DFT results

We ran LDA on the (100) TiNiGe surface (Pnma) (9.2 Å thick) and found that its mean nearest-neighbor separation is 2.333 Å, its film thickness (nucleus to nucleus) is 8.289 Å and its minimum atomic pair distance r_min is 2.240 Å. When Te5Se3 (I4/mmm) is calculated with GGA-PBEsol, the ρ is 6.582 g cm⁻³, the mean nearest-neighbor separation is 2.961 Å, the lattice parameter a is 8.454 Å, the unit-cell edge length c is 6.178 Å, the average distance d_avg from Te to the 6 nearest atoms is 3.030 Å and the average distance d_avg from Se to the 6 nearest atoms is 3.010 Å. When β-gallia is calculated with MACE-MPA-0+D3(BJ) (machine-learned potential), the atomic volume is 10.7 Å³ per atom. When Ga2O3 (C2/m) is measured, the volume is 10.44 Å³/atom (273 K, diffraction). When the neutral As vacancy (VAs) in GaAs (gallium(III) arsenide) (I-4m2) (biaxially strained by -3% in the (001) plane, supercell of 32 atoms, arsenic-rich) is calculated with MACE-MPA-0 (machine-learned potential), the E_f is 1.88 eV. When a 2D sheet of BiSbS2I2 (Pmn2_1) (1 ML) is calculated with PBE+D3, the enthalpy of formation is -0.44 eV per atom. We ran GGA-PBEsol on a Ge substitutional on B (GeB) in a sheet of BN (boron nitride) (1 of 16 replaced) and found that its total spin magnetic moment of the cell is 1 μ_B and its largest atomic spin magnetic moment is 0.304 μ_B. We ran r2SCAN+rVV10 on the (0001) Nb3Te4 surface (P6_3/m) (5.4 Å thick) and found that its work function φ is 4.55 eV. We ran GGA-PBE on a C substitutional on N (CN) (next to 2 Hf and 4 Ti) in HfTiN2 (Pmmm) (in-plane biaxial strain of +0.5%, (100) orientation (pseudocubic {110}), 1-in-16 substitution) (remark: doubtful: it includes the strain energy of another functional's geometry) and found that its substitutional energy is 1.58 eV. When MoTe2 (molybdenum(IV) telluride) (P2_1/m) is calculated with WC, the density of states within about 0.4 eV of the Fermi energy is 0.374 states/eV per atom. We ran GGA-PBE on a (100)-oriented surface of Ni2Si (dinickel silicide) (Pnma) (9.8 Å thick) (remark: doubtful: it includes the strain energy of another functional's geometry) and found that its surface energy σ is 1.77 J/m^2. We ran GGA-PBEsol on the (100) RuAuGe2 surface (Pmn2_1) (5.5 Å thick) and found that its mean nearest-neighbor separation is 2.448 Å, its film thickness (nucleus to nucleus) is 3.763 Å and its minimum atomic pair distance r_min is 2.396 Å. When TaWMo (P3m1) is calculated with GGA-PBE, the density of states within about 0.4 eV of the Fermi energy is 0.508 states/eV per atom. We ran LDA on the (11-20) InAlSb2 surface (R3m) (4.5 Å thick) and found that its VBM depth below vacuum is 5.16 eV. We ran HSE06@PBE on the (11-20) surface of GaAlAs2 (P3m1) (6.0 Å film) and found that its VBM depth below vacuum is 5.76 eV. When the (11-20) PdNi surface (P-6m2) (4.1 Å thick) is calculated with GGA-PBE, the work function φ is 4.67 eV. We ran HSE06@PBE on the (001) anatase-type zirconium oxide surface (13.3 Å thick) and found that its theoretical minimum vertical band gap is 5.261 eV. As measured, bulk ZrO2 (monoclinic, P21/c) has a smallest direct gap of 5.3 eV (electron energy loss spectroscopy). When a Sn substitutional on Zn (SnZn) in Zn2Al5 (C2/m) (in-plane biaxial strain of +1.5%, (001) orientation (pseudocubic {311}), 1-in-10 substitution) is calculated with r²SCAN (remark: doubtful: it includes the strain energy of another functional's geometry), the substitutional energy is 0.52 eV. We ran GGA-PBEsol on a (100)-oriented surface of MnP (manganese monophosphide) (Pnma) (5.2 Å thick) and found that its mean nearest-neighbor separation is 2.279 Å, its film thickness (nucleus to nucleus) is 4.464 Å and its minimum atomic pair distance r_min is 2.266 Å. We ran r²SCAN on MoW2O9 (Cmmm) and found that its bulk elastic modulus is 188 GPa. When the (001) BiGaO3 surface (C2/m) (13.8 Å thick) is calculated with GGA-PBE, the mean nearest-neighbor separation is 2.049 Å and the film thickness (nucleus to nucleus) is 11.26 Å. We ran r2SCAN+rVV10 on the (100) epsilon-Cu3Sn surface (Pmmn) (6.4 Å thick) (remark: doubtful: it includes the strain energy of another functional's geometry) and found that its surface energy σ is 1.24 J/m^2. We ran HSE06 on an Y substitutional on La (YLa) in hexagonal lanthanum(III) oxide (1 of 12 replaced) and found that its theoretical maximum gap around the Fermi energy is 5.224 eV and its theoretical HOMO-LUMO gap is 5.224 eV. When undoped La2O3 (P-3m1) is measured, the band gap is 5.5 eV (optical edge). We ran GGA-PBEsol on a neutral Ta-on-Al antisite (site 2 of 6) in TiTa2NbAl12 (Pmmm) (32-atom cell, from the pure elements) and found that its E_f is 1.02 eV. When a 2D sheet of rhombohedral tungsten disulphide (1 ML) is calculated with HSE06@PBE, the VBM depth below vacuum is 5.86 eV. Experimentally, WS2 (R3m) has an ionisation energy of 5.74 eV (film, 1 layer). We ran HSE06@PBE on the (11-20) Al2AsSb surface (P3m1) (8.4 Å thick) and found that its theoretical E_g is 1.86 eV. We ran PBE+D3(BJ) on a 2D sheet of SnSSe (P-3m1) (N = 2 layers) and found that its energy of cleavage is 0.36 J/m^2. We ran revPBE on B2 CoFe (Pm-3m) and found that its density of states within about 0.2 eV of the Fermi energy is 0.611 states/eV per atom, its mean Fermi speed is 4.341 10⁵ m/s, its spin polarization P close to the Fermi level is -50.23 % and its largest atomic spin magnetic moment is 2.799 μ_B. Experimentally, CoFe (Pm-3m) has an ordered moment of 2.9 μB (for Fe, ordered alloy, neutron diffraction and magnetometer). When the (110) Ti2GaAl surface (Pmmm) (6.9 Å thick) is calculated with PBEsol+SOC, the theoretical E_g is 0.00 eV. When a N substitutional on O (NO) (next to 2 Al and 2 Hf) in Al4HfTiO10 (Amm2) (with 5% nitrogen) is calculated with WC, the total spin magnetic moment of the cell is 1 μ_B and the largest atomic spin magnetic moment is 0.240 μ_B. When ZrSnC2 (P-4m2) is calculated with WC (remark: doubtful: it includes the strain energy of another functional's geometry), the energy relative to the composition-weighted average of ZrC and SnC in their F-43m forms is 105.0 meV/atom. When the (111) surface of Cu2O (Pn-3m) (7.3 Å film) is calculated with GGA-PBEsol, the mean nearest-neighbor separation is 1.826 Å, the film thickness (nucleus to nucleus) is 6.134 Å and the minimum atomic pair distance r_min is 1.809 Å. When Fe substituting for Zn in MgZnO2 (P3m1) (1 in 9) is calculated with GGA-PBEsol, the substitutional energy is 1.58 eV.